Computed values

| Crystal | Symmetry | Method | Bulk elastic modulus [GPa] | experimental value |
|---|---|---|---|---|
| hexagonal GaRuTa | P6̄2m | DFT (r2SCAN) | 223 | - |
| orthorhombic CoCsS₃Tm | Cmcm | r²SCAN+rVV10 | 36 | - |
| orthorhombic Ag₅Ba₂Ga₅ | Amm2 | DFT (r2SCAN) | 57 | - |
| rhombohedral AsNaTe₂Zr₂ | R3̄m | r²SCAN+rVV10 | 60 | - |
| rhombohedral HNbTe₂ | R3m | r²SCAN+rVV10 | 43 | - |
| Ca5Pd4Ag | P4/mmm | DFT (r2SCAN) | 56 | - |
| rhombohedral Co₇Mn₂Sc₃ | R3̄m | DFT (r2SCAN) | 136 | - |
| GaZr6N4 | Cmcm | DFT (r2SCAN) | 194 | - |
| Hf2GeAs | R-3m | DFT (r2SCAN) | 128 | - |
| monoclinic C₁₀H₇N₃O₅Zn | Cc | r²SCAN+rVV10 | 33 | - |
| CoSO4·H2O | C2/c | r²SCAN+U | 61 | bulk modulus = 53 GPa (single crystal, 295 K, single-crystal XRD in a diamond anvil cell) |
| triclinic CaO₁₀Si₃Y₂ | P1̄ | DFT (r2SCAN) | 97 | - |